Within optB88-vdW, Hf2TiO6 [P-3m1] is found to have a calculated smallest valence-to-conduction band gap at the same k-point of 1.974 eV.
Within PBEsol+U, Cu2InAlO4 [P2/m] is found to have a calculated smallest valence-to-conduction band gap at the same k-point of 1.171 eV.
Within HSE06, NiPSe3 [R3] ((0001)-plane biaxial strain: +1.5%) is found to have a calculated smallest valence-to-conduction band gap at the same k-point of 2.502 eV and a max. atomic spin moment m_s of 1.460 μB. Experimentally, unstrained NiPSe3 (C2/m) has an optical gap of 1.2 eV.
Within LDA, Ta3SeI7 [P63mc] (at 8 GPa) is found to have a calculated smallest valence-to-conduction band gap at the same k-point of 0.579 eV.
Within r2SCAN0, Al2InGaO6 [P-6m2] (lattice parameters set to Sc2InGaO6 values) is found to have a calculated smallest valence-to-conduction band gap at the same k-point of 4.223 eV.
KNa2AgO2 [I4mm] was studied in GW (G0W0 from PBE), where its calculated smallest valence-to-conduction band gap at the same k-point equals 4.043 eV.
YF3 [Pm-3m] (starting from the Pm-3m structure) was studied in HSE06, where its calculated smallest valence-to-conduction band gap at the same k-point equals 9.704 eV.
ScIn2GaN4 [P3m1] ((0001)-plane biaxial strain: +2.4%) was studied in PBE, where its calculated smallest valence-to-conduction band gap at the same k-point equals 0.788 eV.
Zr3Si5C8 [P-4] ((100)-plane biaxial strain: +1%) was studied in HSE06@PBE, where its calculated smallest valence-to-conduction band gap at the same k-point equals 1.141 eV.
Within PBE, wurtzite ZnTe is found to have a calculated smallest valence-to-conduction band gap at the same k-point of 1.353 eV. In the lab, ZnTe (P63mc) shows a band gap of 2.3 eV (nanostructure, micro-photoluminescence of single nanowires at room temperature).
Within HSE06@PBE, Li4Cd2SiGeO8 [Pm] is found to have a calculated smallest valence-to-conduction band gap at the same k-point of 4.626 eV.
Mg3ZnS4 [Cmmm] was studied in LDA+U, where its calculated smallest valence-to-conduction band gap at the same k-point equals 1.318 eV.
Within r2SCAN, Mg3SSe2 [P3m1] (-0.5% strain applied along the [11-20] axis) is found to have a calculated smallest valence-to-conduction band gap at the same k-point of 3.246 eV.
A 2D slab of AlI3 was studied in PBE, where its calculated smallest valence-to-conduction band gap at the same k-point equals 2.450 eV.
InGaAlAs3 [Imm2] (-1% strain applied along the [010] axis) was studied in PBE+D3(BJ), where its calculated smallest valence-to-conduction band gap at the same k-point equals 0.242 eV.
KAgTe [P4/nmm] (+0.5% strain applied along the [100] axis) was studied in RPBE, where its calculated smallest valence-to-conduction band gap at the same k-point equals 0.989 eV.
In3GaTe4 [I422] ((001)-plane biaxial strain: +2%) was studied in r2SCAN, where its calculated smallest valence-to-conduction band gap at the same k-point equals 0.456 eV.
Within B3LYP, SnGeS2Se2 [Pm] is found to have a calculated smallest valence-to-conduction band gap at the same k-point of 1.467 eV.
SnS2 [I-42d] ((001)-plane biaxial strain: +2.4%) was studied in HSE06@PBE, where its calculated smallest valence-to-conduction band gap at the same k-point equals 2.877 eV. When unstrained SnS2 (CdI2 type, P-3m1) is measured, the smallest direct gap is 2.88 eV (single crystal, forbidden direct transitions, optical absorption).
Within r2SCAN, HgZn3S3Te [Cm] (+1.5% strain applied along the [001] axis) is found to have a calculated smallest valence-to-conduction band gap at the same k-point of 0.378 eV.
SnGe3Si2N8 [Pm] (+0.8% strain applied along the [010] axis) was studied in HSE06@PBE, where its calculated smallest valence-to-conduction band gap at the same k-point equals 3.612 eV.
Within PBEsol, Ga4As3P [Cm] (-2% biaxial strain in the (001) plane) is found to have a calculated smallest valence-to-conduction band gap at the same k-point of 0.682 eV. As measured, Ga4As3P (alloy, F-43m) has a band gap of 1.72 eV (film, photoluminescence).
Within HSE06, W2MoSi6 [C222] is found to have a calculated smallest valence-to-conduction band gap at the same k-point of 1.003 eV.
Within HSE06, Sb6Se2Te7 [C2/m] is found to have a calculated smallest valence-to-conduction band gap at the same k-point of 0.441 eV.
In2PAs [P3m1] was studied in GW (G0W0 from PBE), where its calculated smallest valence-to-conduction band gap at the same k-point equals 0.607 eV.
AlB2N3 [Cmc21] (sheared by +1.2% between the [010] and [001] axes) was studied in HSE06+D3(BJ), where its calculated smallest valence-to-conduction band gap at the same k-point equals 5.775 eV.
rock-salt AgCl [Fm-3m] (+1% (001) biaxial strain, out-of-plane dimension fixed) was studied in PBEsol, where its calculated smallest valence-to-conduction band gap at the same k-point equals 3.169 eV. As measured, unstrained AgCl (Fm-3m) has a smallest direct gap of 5.15 eV (single crystal, direct transition at zone centre).
Within WC, a 2D slab of BiSbTe3 (ε_biax = +1.5% in plane) is found to have a calculated smallest valence-to-conduction band gap at the same k-point of 0.976 eV.
SrCaPt3O8 [R3m] was studied in PBEsol, where its calculated smallest valence-to-conduction band gap at the same k-point equals 0.827 eV.
Within HSE06, Al4AsSb3 [P-43m] is found to have a calculated smallest valence-to-conduction band gap at the same k-point of 1.575 eV.
trigonal Ge2Sb2Te5 was studied in r2SCAN, where its calculated smallest valence-to-conduction band gap at the same k-point equals 0.197 eV. In experiments on it, the optical gap is 0.5 eV (hexagonal).
Within PBE0, Sc2InAlO6 [P-6m2] (lattice parameters set to Sc2GaAlO6 values) is found to have a calculated smallest valence-to-conduction band gap at the same k-point of 5.596 eV.